First-principles data

With r2SCAN+D3(BJ), we obtain for ZnSn$_{3}$O$_{4}$ (P4mm) a computed bandgap energy of 1.16 eV.

Calculations on a 2D form of ZrSnSe$_{4}$ with revPBE yield a WF of 5.84 eV.

Calculations on Cd$_{3}$ZnSe$_{4}$ (P3m1) with PET-OMat-S (machine-learned potential) yield an E$_{form}$ of -0.63 eV per atom.

With PBEsol, we obtain for MoTi$_{3}$Si$_{2}$Ge$_{2}$ (Pmm2) an E$_{form}$ of -0.46 eV per atom.

Calculations on Ga$_{3}$Al$_{3}$P$_{2}$As$_{4}$ (P3m1) with GLLB-SC (remark: doubtful) yield an effective mass of electrons of 0.13 mₑ.

With PBEsol, we obtain for zinc-blende ZnSe a mass per unit volume of 5.341 g cm⁻³, a mean nearest-neighbour distance of 2.443 Å, a cell length a of 5.641 Å and an average nearest-neighbor distance at the 4-coordinate Zn site of 2.443 Å. Experimentally, it has a density of 5.266 g/cm³ (cubic, 300 K) and a = 5.668 Å (sphalerite, 298 K).

Calculations on NaBaCo$_{2}$F$_{7}$ (Imma) with r2SCAN yield a net magnetic moment μ of 0.00 Bohr magnetons per atom.

With r2SCAN, we obtain for CSi3O8 (R3m) (remark: doubtful: it includes the strain energy of another functional's geometry) an E$_{form}$ of -2.34 eV per atom.

Calculations on Ho2Co3Ga9 (Cmcm) with PBE yield a cell length a of 12.72 Å, a unit-cell parameter b of 7.380 Å and a c of 9.409 Å.

With PBE, we obtain for TiNbSi$_{2}$ (P4/mmm) a V/N of 16.8 Å³/atom.

Calculations on EuZnAlP2 (P21/m) (+1.5% uniaxial strain along [010]) with SevenNet-0 (machine-learned potential) yield an E$_{strained}$ − E$_{unstrained}$ of 0.901 meV atom⁻¹ and a uniaxial stress (tension positive) of 0.955 GPa.

With PBE, we obtain for LiAgSn (P63/mmc) a V/N of 20.2 Å³/atom.

Calculations on Y$_{4}$AgHg$_{2}$In (R-3m) ([0001]–[11-20] shear strain: +3.38%) with PBEsol yield a density of states within about 0.2 eV of the Fermi energy of 1.041 states/eV per atom, an E$_{strained}$ − E$_{unstrained}$ of 2.194 meV atom⁻¹ and a shearing stress (τ) of 0.833 GPa.

Calculations on TiHfCN (R3m) with MACE-MPA-0 (machine-learned potential) yield a V/N of 11.0 Å³/atom.

With PBE, we obtain for Zn$_{2}$As$_{3}$I (C2/c) (+0.75% strain applied along the [010] axis) a computed bandgap energy of 0.93 eV.

With SevenNet-l3i5+D3(BJ) (machine-learned potential), we obtain for ZrGeSi2O8 (Imm2) an E$_{form}$ of -2.48 eV per atom.

Calculations on V6Ni16Si7 (Fm-3m) with PBE yield a net magnetic moment μ of 0.24 Bohr magnetons per atom.

Calculations on TiBiSc2O6 (R32) with r2SCAN yield a net magnetic moment μ of 0.10 Bohr magnetons per atom.

With MACE-MPA-0 (machine-learned potential), we obtain for Hf2MoTi2N5 (Imm2) (remark: without LO-TO splitting) a highest phonon wavenumber at q = 0 (without LO–TO splitting) of 497 cm^-1.

With HSE06@PBE, we obtain for a 2D form of CdZnCl$_{4}$ (in-plane strain: +2.4%, biaxial) an ionization energy of 8.94 eV.

With PBEsol, we obtain for MnFeNi (Imm2) (+2.4% biaxial strain in the (001) plane, other dimensions held) (remark: doubtful: the average over energy may be far from the value at the Fermi level itself, and can even change the other way) a density of states within about 0.2 eV of the Fermi energy of 1.555 states/eV per atom.

Calculations on hafnium titanate (Pmc2$_{1}$) with PBEsol yield a cell length a of 3.849 Å, a unit-cell parameter b of 9.296 Å, a c of 6.130 Å, a mass per unit volume of 4.396 g cm⁻³ and a mean nearest-neighbour distance of 1.891 Å. Measurements on HfTiO4 (Pbcn) find a density of 7.21 g/cm³.

Calculations on BaSnTi$_{2}$O$_{6}$ (Amm2) with HSE06 yield a computed bandgap energy of 2.77 eV.

Calculations on perovskite-type rubidium niobate (Amm2) with PBEsol yield a V/N of 13.4 Å³/atom. As measured, it has a volume of 13.63 Å³/atom (300 K, diffraction).

With PBEsol, we obtain for maldonite (Au$_{2}$Bi) a V/N of 20.9 Å³/atom. In the lab, Au2Bi (Fd-3m) shows a volume of 20.87 Å³/atom (diffraction).

With r2SCAN, we obtain for B$_{6}$N$_{5}$P (R32) (remark: doubtful: it includes the strain energy of another functional's geometry) an E$_{form}$ of -0.88 eV per atom.

Calculations on a 2D form of CuSnO$_{2}$ (in-plane strain: +2.25%, biaxial) with PBEsol (remark: doubtful: the average over energy may be far from the value at the Fermi level itself, and can even change the other way) yield a density of states within about 0.2 eV of the Fermi energy of 0.378 states/eV per atom.

Calculations on InAlO$_{3}$ (R32) ((11-20)-plane biaxial strain: +0.8%) with MACE-MPA-0 (machine-learned potential) yield an E$_{strained}$ − E$_{unstrained}$ of 1.246 meV atom⁻¹ and an average of the two in-plane principal stresses (tension taken as positive) of 2.332 GPa.

With PBE, we obtain for LaYGa$_{2}$O$_{6}$ (R32) a mass per unit volume of 6.519 g cm⁻³, a mean nearest-neighbour distance of 2.061 Å, a cell length a of 5.546 Å, a c of 13.29 Å and an average nearest-neighbor distance at the 6-coordinate Ga site of 2.003 Å.

With rev-vdW-DF2, we obtain for NbWTe4 (P-6m2) (+1% uniaxial strain along [1-100]) an average strain perpendicular to the loading direction of -0.254 %.

Calculations on NaO$_{3}$Cl (P2$_{1}$/m) with PBEsol yield a bulk modulus B of 25 GPa. Measurements on NaO3Cl (P213) find a bulk modulus of 25.6 GPa (298 K, adiabatic).

With r2SCAN, we obtain for SrScGeH (P-6m2) an E$_{form}$ of -0.68 eV per atom.